Calculated properties

crystal & symmetry & theory & result & measured \\
\hline
chalcopyrite CuAlS$_{2}$ & - & revPBE+D3 & volume 18 Å³ per atom & volume 18.57 Å³/atom (diffraction) \\
delafossite CuInO$_{2}$ & R$\bar{3}$m & r2SCANh & lattice constant a 3.297 Å; lattice constant c 17.292 Å & a = 3.292, c = 17.388 Å (delafossite) \\